Calculations on hexagonal Al1 Ga1 N2 (P-6m2, #187) with PBEsol+D3(BJ) yield a calculated band gap of 1.58 eV.
When unstrained Al1 Co1 (Pm-3m) is measured, the band gap is 0 eV (metallic, no gap). With DFT-PBEsol, we obtain for cubic Al1 Co1 (P213, #198) (+3% isotropic strain within the (111) plane) a calculated band gap of 0.00 eV.
Measurements on Te3 Zr1 (P21/m) find a band gap of 0 eV (monoclinic, a metal, no gap). With rev-vdW-DF2, we obtain for monoclinic Te3 Zr1 (P21/m, #11) a calculated band gap of 0.00 eV.
Calculations on rhombohedral C2 N5 Ti6 V1 (R3m, #160) with DFT-PBEsol yield a calculated band gap of 0.00 eV.
With HSE06@PBE, we obtain for InGa4AlN6 (Cm) a calculated band gap of 2.79 eV.
Calculations on tetragonal Ge5 Si4 Sn1 (I-4, #82) (-1% uniaxial deformation along [001]) with GFN1-xTB (tight binding) yield a calculated band gap of 0.34 eV.
Calculations on Sn2CGe (P63mc) (+1% biaxial strain in the (0001) plane) with optB86b-vdW yield a calculated band gap of 0.00 eV.
With GLLB-SC, we obtain for tetragonal Ge1 O8 Si3 (P-4m2, #115) (pressurized to 9 GPa) a calculated band gap of 9.11 eV.
Calculations on rhombohedral Li2 Nb1 O6 Ta1 (R-3, #148) (+1.5% uniaxial deformation along [1-100]) with HSE06@PBE yield a calculated band gap of 4.70 eV.
Experimentally, TiO2 (C2/m) has a band gap of 3.0 eV (TiO2 (B), n-type). Calculations on TiO2(B) with DFT-r2SCAN yield a calculated band gap of 3.35 eV.
Experiment gives BaTiO3 (P4mm) a band gap of 3.1 eV (powder, diffuse reflectance). Calculations on rhombohedral BaTiO3 with DFT-PBEsol yield a calculated band gap of 2.57 eV.
Calculations on Hf3CN2 (P6322) with revPBE yield a calculated band gap of 0.00 eV.
Calculations on tetragonal Mo1 O12 Se3 (P4mm, #99) with DFT-PBE yield a calculated band gap of 0.00 eV.
With DFT-r2SCAN, we obtain for monoclinic Ge1 In2 O7 Si1 (Pm, #6) a calculated band gap of 2.22 eV.
With LAK, we obtain for monoclinic Al1 Ga1 (C2/m, #12) (+3% isotropic strain within the (001) plane) a calculated band gap of 0.00 eV.
With DFT-PBEsol, we obtain for BeSO4 (I-4) a calculated band gap of 7.00 eV.
With vdW-DF-cx, we obtain for orthorhombic Ga1 In1 Te2 (I222, #23) (+2.25% strain along the [100] axis, no transverse cell relaxation) (remark: doubtful: differences from other cells or methods may come from unequal k-meshes, smearings or other settings) a calculated band gap of 0.00 eV.
Calculations on rhombohedral K1 La1 Te2 (R-3m, #166) with DFT-PBEsol yield a calculated band gap of 1.48 eV.
With DFT-PBE, we obtain for Mo2P (I41/amd) a calculated band gap of 0.00 eV.
With DFT (LDA), we obtain for hexagonal Ag1 Pb3 (P63/mmc, #194) a calculated band gap of 0.00 eV.
Calculations on monoclinic Ag2 Al2 S3 Se1 (C2, #5) (+1.5% isotropic strain within the (001) plane) with GLLB-SC yield a calculated band gap of 3.29 eV.
Calculations on tetragonal Na2 Sr1 Ta2 Te7 (I4/mmm, #139) with DFT-PBEsol yield a calculated band gap of 0.00 eV.
With optB88-vdW, we obtain for orthorhombic As1 B3 Ga1 N3 (Pmm2, #25) a calculated band gap of 0.81 eV.
With DFT-PBEsol, we obtain for InNbO4 (Cmmm) (+1% biaxial strain in the (001) plane) a calculated band gap of 1.96 eV.